We ran WC on Sn2SiGeO8 (Immm, no. 71) and found that its calculated Eg (direct) is 1.057 eV.
When CoPd2Fe (P2/m) is calculated with optB88-vdW, the magnetic moment per atom is 1.3 Bohr magnetons per atom.
When In2GaAlSe6 (P-6m2, no. 187) is calculated with r2SCAN, the formation enthalpy is -0.6 eV per atom.
When InGa2AlO6 (Cm, no. 8) is calculated with SevenNet-l3i5 (machine-learned potential), the volume per atom is 12 Å3/atom.
Experimentally, In (A6, I4/mmm) has a density of 7.31 g/cm³ (298 K). When fcc In is calculated with PBE, the volumetric mass density is 6.916 g/cc, the mean distance to the closest neighbouring atom is 3.391 angstrom, the unit-cell edge length a is 4.795 angstrom and the ⟨dNN⟩ (In site, 12-fold coordination) is 3.391 angstrom.
We ran PET-OMat-S (machine-learned potential) on Ni4GeSi3 (Pm, no. 6) and found that its K0 is 156 GPa.
When AlB2N3 (Amm2, no. 38) (at 1 GPa) is calculated with rev-vdW-DF2, the volume per atom is 10 Å3/atom.
When MgZn3O4 (alloy, P63mc) is measured, the band gap is 3.83 eV (film, optical absorption). We ran revTPSS on MgZn3O4 (R3m, no. 160) and found that its calculated Eg (direct) is 1.003 eV.
We ran r2SCAN+D3(BJ) on Si4C3Ge (Amm2) (+2% uniaxial strain along [001], other dimensions held) and found that its density of states within about 0.2 eV of the Fermi energy is 0.096 states/eV per atom.
When hexagonal La2O3 (P-3m1, no. 164) is calculated with PBE+D3 (remark: doubtful: it includes the strain energy of another functional's geometry), the ΔE (vs. Ia-3 phase) is 4.14 meV per atom.
We ran PBE+D3(BJ) on LaNbN2Br2 (Pmm2, no. 25) and found that its volume per atom is 23 Å3/atom.
We ran PBEsol on PtNi3Al4 (Pm, no. 6) and found that its formation enthalpy is -0.7 eV per atom.
When MoSn3S8 (R-3m, no. 166) (+2.4% biaxial strain in the (0001) plane) is calculated with PBE, the density of states within about 0.4 eV of the Fermi energy is 0.488 states/eV per atom, the strain energy Es is 5.379 meV per atom and the average in-plane stress (tensile positive) is 1.506 GPa.
When InGa4P2Sb3 (R3m, no. 160) (+1.5% biaxial strain in the (0001) plane) is calculated with PBEsol, the density of states within about 0.2 eV of the Fermi energy is 0.036 states/eV per atom, the strain energy Es is 4.379 meV per atom and the average in-plane stress (tensile positive) is 1.830 GPa.
As measured, SiC (phase not stated) has a Debye temperature of 1200 K (298 K). We ran PET-OMat-S (machine-learned potential) on SiC (I212121, no. 24) and found that its ΘD (elastic) is 899.5 K.
We ran PET-OMat-S (machine-learned potential) on Ni3Al (Pm-3m) (on the lattice of Ni3Sb) and found that its lowest zone-centre optic mode frequency (negative when imaginary) is 155.1 cm-1.